Computed values

[PBEsol] Rh: density of states within about 0.2 eV of the Fermi level = 1.254 states/eV per atom, mean Fermi velocity = 6.267 10⁵ m/s, shear modulus (Hill average) = 175.3 GPa, Young's modulus (Hill average) = 439.8 GPa, elastic constant C11 = 474.0 GPa, elastic constant C12 = 210.9 GPa; vs experimental value: shear modulus = 147 GPa (fcc), Young's modulus = 370 GPa, C11 = 413 GPa (fcc, 300 K), C12 = 194 GPa (fcc, 300 K)
[PBEsol] MoO3 (space group Pnna): lattice constant a = 5.558 Å, lattice constant b = 7.232 Å, lattice constant c = 5.454 Å, density = 4.361 g/cm³, mean distance to the nearest neighbour = 1.776 Å; vs experimental value: MoO3 (orthorhombic, Pnma): density = 4.69 g/cm³
[PBE] Ge2SiC3 (space group Cm) (remark: doubtful: it includes the strain energy of another functional's geometry): formation energy = 0.5 eV per atom
[CHGNet 0.3.0 (machine-learned potential)] La2FeGaO6 (space group R-3) (remark: not the ground state): volume = 12 Å³ per atom
[PET-OMAD-S (machine-learned potential)] ordered Sc0.5In0.5N (space group I41/amd): formation energy = -0.9 eV per atom
[PBEsol] rutile ZnF2, +0.8% [100] uniaxial strain: static dielectric constant = 8
[PBE0] cubic PbTiO3: calculated band gap = 3.4 eV
[r2SCAN] PbZrO3 (space group Amm2), -1.6% (001) biaxial strain: lattice constant a = 4.072 Å, lattice constant b = 5.801 Å, lattice constant c = 6.114 Å, density = 7.966 g/cm³, mean distance to the nearest neighbour = 2.092 Å, shortest distance from Zr to its first shell of neighbours = 2.011 Å; vs experimental value: PbZrO3 (Amm2): a = 4.134, b = 5.89, c = 5.897 Å (diffraction, on the paper's own axes); unstrained PbZrO3 (Pbam): density = 8.3 g/cm³
[optB88-vdW] tetragonal BiOBr (space group P4/nmm): electron effective mass = 0.36 electron masses
[PBE] BaLaSn2O6 (space group R32), at 6 gigapascals: change in volume = -4.266 %
[PBEsol] PrBC (space group I4mm): magnetic moment = 0.6 μB per atom
[HSE06] ordered TiSi0.5Ge0.5O4 (space group Imm2), -3% (001) biaxial strain: calculated smallest direct gap = 3.275 eV